First-principles data

When thallous oxide (Tl2O) (space group R-3m, rhombohedral) is calculated with r2SCAN+rVV10, the volume is 23 Å³/atom. In experiments on Tl2O (R-3m), the volume is 22.51 Å³/atom (diffraction).
When bismuth uranate (Bi2UO6) (space group P-3m1, trigonal) is calculated with r2SCAN+rVV10, the volume is 14 Å³/atom.